- Se4 W1 Zr1 [P3m1, No. 156]: r²SCAN+rVV10 mean atomic volume 23 A^3/atom
- InAlN2 [P-6m2], at 4 GPa: SCAN mean atomic volume 12 A^3/atom
- As1 C1 Ca1 N1 [R3m, No. 160]: MACE-MPA-0 (machine-learned potential) (remark: without LO-TO splitting) highest-frequency Γ mode without LO–TO splitting 1820 cm⁻¹
- B2 cobalt monosilicide: DFT (PBE) net magnetic moment μ 0.3 μB per atom
- Br1 Ga2 P1 [R3m, No. 160]: GW (G0W0@PBEsol) theoretical band gap 1.7 eV
- ordered Mg0.25Zn0.75S [Pm, No. 6]: RPBE theoretical band gap 2.4 eV [experiment: Mg0.25Zn0.75S (alloy, P63mc): band gap 3.95 eV (film, 300 K, optical transmission)]
- B2 PdMn: MACE-MPA-0 (machine-learned potential) (remark: not the ground state) mean atomic volume 15 A^3/atom [experiment: volume 15.63 Å³/atom (diffraction)]
- N2 Ta1 V1 [P-6m2, No. 187]: PET-OMAD-S (machine-learned potential) frequency of the lowest Γ-point optical mode (negative values denote imaginary frequencies) 213.6 cm⁻¹
- C1 Ga1 Ge1 V1 [P3m1, No. 156]: PET-OMat-S (machine-learned potential) (remark: without LO-TO splitting) highest-frequency Γ mode without LO–TO splitting 767 cm⁻¹
- Al2 Bi1 O6 Sc1 [R3, No. 146]: DFT (PBE) elastic-constant Debye temperature TD 565.4 K
- ordered In0.25Ga0.75 [P63/mmc, No. 194]: DFT (PBE) formation energy 0.0 eV atom⁻¹
- Bi1 Hg1 Mg1 [F-43m, No. 216]: PBEsol+SOC (remark: doubtful) mean Fermi speed 5.972 10⁵ m/s
- niobium monophosphide (NbP) [I41md, No. 109]: PET-OMAD-S (machine-learned potential) formation energy -1.1 eV atom⁻¹
- Al1 Ga3 In2 N6 [Cm, No. 8]: MACE-MPA-0 (machine-learned potential) bulk modulus B0 146 GPa
- ordered Sc0.5In0.5N [P4/mmm, No. 123]: DFT (r2SCAN) formation energy -1.0 eV atom⁻¹
- half-Heusler ScNiSb [F-43m]: DFT (r2SCAN) modulus of rigidity (Hill average) 74.33 GPa, isotropic Young's modulus in the Voigt–Reuss–Hill (VRH) scheme 182.9 GPa, elastic constant C11 218.5 GPa, elastic constant C12 60.39 GPa, elastic constant C44 71.33 GPa
- GeBiGaS4 [I-4m2], at 0.5 GPa: vdW-DF-cx (remark: doubtful) electronic density of states near the Fermi level (within about 0.2 eV) 0.104 states/eV per atom
- wurtzite AlP [P63mc]: GFN1-xTB (tight binding) mean atomic volume 22 A^3/atom
- ordered Sn0.375Ge0.625 [P-43m, No. 215]: GFN1-xTB (tight binding) mean atomic volume 27 A^3/atom
- Ta6Cr7 [R-3m]: MACE-MPA-0 (machine-learned potential) frequency of the lowest Γ-point optical mode (negative values denote imaginary frequencies) 62.24 cm⁻¹
- zirconium(IV) oxide (ZrO2) [P42/nmc, No. 137], -1.6% [100] uniaxial strain: HSE06@PBE theoretical smallest valence-to-conduction band gap at the same k-point 6.164 eV [experiment: ZrO2 (tetragonal, P42/nmc): smallest direct gap 5.87 eV (film, nanostructure, 5 nm layers in Al2O3 nanolaminate, Al2O3 absorption subtracted, optical transmission and reflection)]
- ordered AgCl0.5Br0.5 [R-3m, No. 166], +3% equibiaxial strain in (0001), other strain components zero: GFN1-xTB (tight binding) energy relative to the unstrained structure 14.96 meV per atom, average in-plane normal stress (+ tensile, − compressive) 3.187 GPa
- Bi1 Li1 O2 [R-3m, No. 166]: SevenNet-l3i5+D3(BJ) (machine-learned potential) (remark: doubtful: the cell is unstable against strain in DFT) modulus of rigidity (Hill average) 21.79 GPa, isotropic Young's modulus in the Voigt–Reuss–Hill (VRH) scheme 60.06 GPa, elastic constant C11 154.1 GPa, elastic constant C12 85.48 GPa, elastic constant C13 46.90 GPa, elastic constant C33 102.8 GPa
- ordered Sc0.25Al0.25Ga0.5N [R3m, No. 160], biaxial ε∥ = +0.8%, (0001) plane: PET-MAD-S 1.6 (machine-learned potential) energy relative to the unstrained structure 2.214 meV per atom, average in-plane normal stress (+ tensile, − compressive) 4.587 GPa
- Bi2 Ti1 Zn1 [P3m1, No. 156]: DFT (PBE) a 4.377 angstrom, c 7.421 angstrom, calculated density 7.165 g/cm3, avg. NN distance rNN 2.789 angstrom, min. Zn–1NN distance 2.801 angstrom, distance from zinc to the furthest atom in its first coordination sphere 2.954 angstrom
- 2H-metallic silver: revTPSS electronic density of states near the Fermi level (within about 0.2 eV) 0.280 states/eV per atom, mean Fermi speed 13.32 10⁵ m/s
- Al2 Lu1 O6 Y1 [Pmma, No. 51], ordered Pmma structure with 67% unlike-atom pairs: SevenNet-l3i5 (machine-learned potential) maximum zone-centre phonon frequency ω_max of the modelled cell 735.8 cm⁻¹, energy relative to the Imm2 ordering 1.747 meV per atom
- wurtzite indium monoarsenide, -1% [1-100] uniaxial strain: PET-OMAD-S (machine-learned potential) (remark: without LO-TO splitting) highest-frequency Γ mode without LO–TO splitting 211 cm⁻¹ [experiment: InAs (P63mc): highest zone-centre phonon 217.2 cm⁻¹ (nanostructure, 78 K, Raman scattering)]
- ZrSnS2Se2 [P3m1]: rev-vdW-DF2 formation energy -0.9 eV atom⁻¹
- C2 Cr1 Li1 O6 [R32, No. 155]: DFT (PBEsol) net magnetic moment μ 0.3 μB per atom
- tin(IV) oxide (SnO2) [P3121, No. 152]: GLLB-SC theoretical smallest valence-to-conduction band gap at the same k-point 3.741 eV [experiment: SnO2 (P42/mnm): band gap 3.6 eV (n-type)]
- Ge5 Ni9 Y4 [R-3m, No. 166]: DFT (PBE) mean atomic volume 15 A^3/atom